Simulation summary

thortveitite-type In2Ge2O7 [C2/m]; r2SCAN; bulk modulus: 150 GPa
tetragonal RaAg₂Hg₂S₄ [I4/mcm]; r2SCAN+rVV10; density: 6.22 g/cm³; cohesive energy: 3.07 eV/atom
cubic NaBaTa₂O₆ [Fm3̄m]; a learned potential, quasi-harmonic to first order, on a structure that the potential relaxed and DFT didn't; mean linear thermal expansion at 300 K by a learned potential: 5.0 10⁻⁶/K; mean linear thermal expansion from 300 to 1000 K by a learned potential: 6.0 10⁻⁶/K; mean Grüneisen parameter at 300 K by a learned potential: 1.18; thermal pressure coefficient at 300 K by a learned potential: 3.05 MPa/K; thermal expansion along a at 300 K by a learned potential: 5.0 10⁻⁶/K; thermal expansion along b at 300 K by a learned potential: 5.0 10⁻⁶/K
hexagonal LaOs₃B₂ [P6/mmm], no spin; r2SCAN; formation energy: -0.3 eV per atom
tetragonal Cu₄IBr₂Cl [P4̄2m]; r2SCAN+rVV10; volume: 22 Å³ per atom
monoclinic Ni₂AuF₆ [C2/m]; r2SCAN+U; formation energy: -1.8 eV per atom
orthorhombic DyOsB₂ [Pnma]; PBE; bulk modulus: 209 GPa
rhombohedral Na₂LaYS₄ [R3̄m]; r2SCAN+rVV10; magnetic moment: 0.0 μB per atom
hexagonal Sc₃Pd₃BeSi₂ [P6̄2m]; r2SCAN; shear modulus: 65 GPa; Young's modulus: 168 GPa
tetragonal K₂AlF₅ [P4/mmm]; r2SCAN; volume: 16 Å³ per atom; vs experiment: volume = 16.45 Å³/atom (diffraction)
RbAu(CN)2 [R-3m]; r2SCAN; calculated least direct gap: 4.14 eV
orthorhombic Ca₂RuO₃I [Cmcm], double counting: following, kelvin: 600; PBEsol+DMFT at 600 K; magnetic ions' share of the states at the poorer edge of that gap: 0.0 %